Computed values

- C5 Hf1 Nb3 W1 [R3m, #160], ε_biax = +1% in the (0001) plane: PBEsol unit cell dimension a 3.185 Å, lattice constant c 38.25 Å, crystal density 10.40 g/cm3, average nearest-neighbor distance ⟨dNN⟩ 2.222 Å, shortest bond length from C to its first coordination sphere 2.171 Å, longest C bond length in the first coordination shell 2.287 Å
- F6 Hf3 Mn1 O4 [Fm-3m, #225]: PBE+U unit cell dimension a 10.77 Å
- Ca2TiMnO6 [P4/mmm]: WC (remark: not the ground state; doubtful) density of states within about 0.2 eV of the Fermi energy 0.073 states/eV per atom, electron spin polarization in an energy window around EF 86.97 %
- orthorhombic W2C: LAK computed E_gap 0.00 eV; vs observed: band gap = 0 eV (orthorhombic, metallic, no gap)
- Ga1 In1 P2 [P3m1, #156], +1.6% (0001) biaxial strain, out-of-plane dimension fixed: MACE-MPA-0 (machine-learned potential) E(ε) − E(0) 6.002 meV/atom, average in-plane stress (tensile positive) 2.429 GPa
- Ge2 Te5 Ti2 [P-3m1, #164]: rev-vdW-DF2 unit cell dimension a 3.804 Å, lattice constant c 18.58 Å, crystal density 6.269 g/cm3, average nearest-neighbor distance ⟨dNN⟩ 2.821 Å, shortest bond length from Ge to its first coordination sphere 2.913 Å, longest Ge bond length in the first coordination shell 2.913 Å
- Li6WO6 [R-3]: HSE06@PBE computed min. direct gap 5.143 eV
- NiAs-type SnCu, uniaxial strain ∥ [0001]: +1%, transverse dimensions constant: LDA (remark: without LO-TO splitting) highest optical phonon frequency at Γ 233 1/cm
- Ba2 Hf1 O6 Pb1 [P4/mmm, #123]: MACE-MPA-0 (machine-learned potential) heat of formation -2.67 eV/atom
- Bi1 In3 O6 [R3, #146]: rSCAN computed E_gap 2.17 eV
- Al2 Ga1 In1 Sb4 [P1, #1], P1-type order, 58% pairs of dissimilar atoms: PET-MAD-S 1.6 (machine-learned potential) GH 24.63 GPa, E_VRH 63.04 GPa, highest Γ-point phonon frequency of the simulation cell 314.6 1/cm, ΔE relative to the Cm ordered structure (46% unlike pairs) 0.618 meV/atom
- Al1 Ga1 N2 [Cm, #8], Cm-type order, 50% pairs of dissimilar atoms: PBE+D3 (remark: doubtful: it includes the strain energy of another functional's geometry) heat of formation -1.02 eV/atom
- Mo1 S1 Te1 [P6_3mc, #186]: vdW-DF2 computed E_gap 0.37 eV
- Al2 Ga1 In1 O6 [R3, #146], R3-type order, 62% pairs of dissimilar atoms: r²SCAN volume 9.7 Å^3/atom
- Pt [Fm-3m]: PBE bulk modulus B 250 GPa; vs observed: bulk modulus = 279 GPa
- Ta2CN [P-6m2]: MACE-MPA-0 (machine-learned potential) ΔE relative to the Imm2 ordered structure (62% unlike pairs) -28.69 meV/atom
- YSc3GaN5 [Cm]: LDA hole conductivity effective mass (directional harmonic mean) 0.509 m₀
- TaNbCN [Cm], at 6 GPa: PBEsol density of states within about 0.2 eV of the Fermi energy 0.507 states/eV per atom, average Fermi velocity 3.443 10⁵ m/s
- TaNb3O8 [Cmmm]: PBEsol unit cell dimension a 6.959 Å, lattice parameter b 6.967 Å, lattice constant c 5.773 Å, crystal density 6.973 g/cm3, average nearest-neighbor distance ⟨dNN⟩ 2.012 Å
- TaTiC2 [P63mc], at 5 GPa: PBE density of states within about 0.2 eV of the Fermi energy 0.522 states/eV per atom
- Al2 In1 N4 Sc1 [P2/m, #10], +1.2% [001]/[010] shear strain: PET-OMAD-S (machine-learned potential) E(ε) − E(0) 0.732 meV/atom, shearing stress 1.917 GPa
- C5 Ta8 [R-3m, #166]: PBE unit cell dimension a 6.251 Å, lattice constant c 15.25 Å, crystal density 14.55 g/cm3, average nearest-neighbor distance ⟨dNN⟩ 2.190 Å, shortest bond length from C to its first coordination sphere 2.185 Å, longest C bond length in the first coordination shell 2.209 Å
- Pd: LDA volume 14.2 Å^3/atom; vs observed: volume = 14.75 Å³/atom (diffraction)
- Bi1 O10 Sr5 V2 [Cm, #8]: r²SCAN net magnetic moment μ 0.17 μB per atom